Simulation summary

At the DFT-PBEsol level, ZnWO4 (P2/c) (-0.75% uniaxial strain along [100]) (remark: without LO-TO splitting) shows an ω_max(Γ) of 881 1/cm. Measurements on unstrained ZnWO4 (wolframite, monoclinic, P2/c) find a highest zone-centre phonon of 908 cm⁻¹ (powder, 300 K, Raman scattering).
According to PET-OMat-S (machine-learned potential), Ge2 Hf1 Si2 Ti1 (C2) (remark: without LO-TO splitting) has an ω_max(Γ) of 348 1/cm.